Simulation summary

According to DFT-HSE06, Ni2Cu3Al3 (space group P-62m) has a calculated electronic band gap of 0.00 eV.
At the HISS level, orthorhombic Zr3N2 (space group No. 71) shows a DOS near EF (about ±0.2 eV) of 0.324 states/eV per atom.
At the DFT-PBEsol level, PtAl4Ge (space group P4/mmm) (remark: without LO-TO splitting) shows a top zone-centre optical mode of 360 cm⁻¹.
At the DFT-r2SCAN level, orthorhombic Ni5Ga3 (space group No. 65) shows a lattice parameter a of 6.684 Å, a cell length b of 7.441 Å and a lattice parameter c of 3.698 Å. In experiments on Ni5Ga3 (Cmmm), a = 6.72, b = 7.53, c = 3.77 Å (diffraction, on the paper's own axes).
At the PET-OMat-S (machine-learned potential) level, monoclinic TiSiGe (space group No. 6) shows a cell volume per atom of 15.4 A^3/atom.
At the r²SCAN+D4 level, a neutral missing Cl atom (3-fold site) in orthorhombic RbCa2Cl5 (space group No. 71) (supercell size: 32 atoms, reference: pure elements) (remark: doubtful: it includes the strain energy of another functional's geometry) shows a defect formation energy of 4.95 eV.
According to DFT-HSE06, neutral Sc on the Sb site in monoclinic K2ScSbTe4 (space group No. 10) (supercell of 32 atoms) has a calculated largest spacing between adjacent energy levels near the Fermi level of 1.984 eV and a calculated E_gap (HOMO-LUMO) of 1.984 eV.
At the DFT-r2SCAN level, tetragonal Hf5MoFe4 (110) (space group No. 123) (8.8 Å thin film) shows a DOS near EF (about ±0.2 eV) of 0.870 states/eV per atom, a spin polarization ratio near the Fermi energy of -25.99 % and a maximum local spin moment of 2.409 μB.
At the PBEsol+DMFT level, a (001)-oriented film of MnGaSn (around 12 angstroms thick, outermost tin swapped out for zinc) shows a long-time d-shell moment in the paramagnet (maximum over sites) of 2.235 μB and a largest equal-time local magnetic moment of any d shell of 2.781 μB.
According to DFT-HSE06, neutral In on the Ba site in tetragonal Ba2AuIn4Ge3 (space group No. 115) (supercell size: 30 atoms, reference: pure elements) (remark: doubtful: it includes the strain energy of another functional's geometry) has a defect formation energy of 2.43 eV.
According to DFT-HSE06, hexagonal InGa4Bi (11-20) (space group No. 191) (7.1 Å thin film) has a vacuum work function of 4.03 eV.
According to mBEEF, trigonal Pt3ZrTeSe7 (space group No. 156) (remark: doubtful: the average over energy may be far from the value at the Fermi level itself, and can even change the other way) has a DOS near EF (about ±0.4 eV) of 0.188 states/eV per atom.
At the PET-MAD-S 1.6 (machine-learned potential) level, a substitutional In impurity at the Pt site in fluorite-type PtSn2 (space group No. 225) (1-in-8 replacement) shows a substitution energy E_sub of 2.34 eV.
At the DFT-r2SCAN level, orthorhombic Ga2Al3P3Sb2 (space group No. 44) (remark: doubtful) shows a CBM effective mass of 0.38 m0.
At the AM05 level, a neutral Ge-on-Se antisite (site 1 of 4) in KLaGeSe4 (space group P21) (28-atom cell) shows a net spin magnetization integrated over the cell of 1.999 μB and a maximum local spin moment of 0.531 μB.
According to PET-OMat-S (machine-learned potential), a nanosheet of sudovikovite (platinum diselenide) (layer count 1) (remark: doubtful: it includes the strain energy of another functional's geometry) has a heat of formation of -0.39 eV atom⁻¹.
According to DFT-PBEsol, a substitutional Tl impurity at the Al site (5-fold site) in orthorhombic CaZn2Al2 (space group No. 67) (1-in-12 replacement) has a DOS near EF (about ±0.4 eV) of 0.343 states/eV per atom.
According to DFT-HSE06, orthorhombic Fe2GeO5 (001) (space group No. 63) (9.4 Å thin film) (remark: doubtful) has a calculated electronic band gap of 1.88 eV.
At the DFT-PBEsol level, neutral Pd on the Bi site (11-fold site) in triclinic Pd5Bi2 (space group No. 2) (supercell of 28 atoms, under bismuth-rich conditions) shows a defect formation energy of 1.51 eV.
At the DFT-r2SCAN level, orthorhombic La2Pt4CuSi3 (space group No. 21) shows a DOS near EF (about ±0.4 eV) of 0.485 states/eV per atom.
According to r²SCAN+D3(BJ), a sheet of BSe (space group Fmm2) (1 layer) has a hole eff. mass (directional harmonic avg.) of 0.213 m0.
According to DFT-PBEsol, Mn2Au3Al (space group P4mm) has a DOS near EF (about ±0.2 eV) of 0.587 states/eV per atom, a spin polarization ratio near the Fermi energy of -47.32 % and a maximum local spin moment of 3.955 μB.
At the DFT-r2SCAN level, a substitutional Pt impurity at the Si site (site 4 of 5) in 15R-silicon carbide (1-in-35 replacement) shows a net spin magnetization integrated over the cell of 2 μB.
According to HSEsol, the (001) surface of BeP2 (space group P21/c) (10.3 Å film) has a calculated electronic band gap of 0.83 eV.
At the MACE-MPA-0 (machine-learned potential) level, rhombohedral Sn2Ge3Se2Te3 (space group No. 160) shows a G_Hill of 10.13 GPa, a Hill-averaged Young's modulus of 26.84 GPa, a single-crystal elastic constant C11 of 63.99 GPa, a single-crystal elastic constant C12 of 20.91 GPa, a single-crystal elastic constant C13 of 18.98 GPa and a single-crystal elastic constant C33 of 21.72 GPa.
According to r²SCAN+D3(BJ)-ATM, orthorhombic NbRuP (001) (space group No. 62) (3.6 Å thin film) has a DOS near EF (about ±0.2 eV) of 0.980 states/eV per atom.
According to r²SCAN+rVV10, the neutral Al self-interstitial in rhombohedral Ga7AlAs7Sb (space group No. 160) (supercell size: 48 atoms, reference: pure elements) (remark: doubtful: it includes the strain energy of another functional's geometry) has a defect formation energy of 2.35 eV.
According to optPBE-vdW, orthorhombic LaFe2AsN (space group No. 63) has a DOS near EF (about ±0.4 eV) of 0.751 states/eV per atom.
According to DFT-PBEsol, the (100) surface of SmRu2Ge2 (space group I4/mmm) (4.2 Å film) (remark: doubtful) has a vacuum work function of 4.27 eV.
According to AM05, rhombohedral Pt2PdGe4 (11-20) (space group No. 166) (4.0 Å thin film) has a vacuum work function of 4.44 eV.
At the OFR2 level, HfZrSe3Te (space group P-3m1) shows a DOS near EF (about ±0.4 eV) of 0.215 states/eV per atom.
According to r²SCAN+SOC, neutral B at an interstitial site in rhombohedral Pd4Ga3Ge (space group No. 146) (supercell of 32 atoms) has a DOS near EF (about ±0.4 eV) of 0.281 states/eV per atom.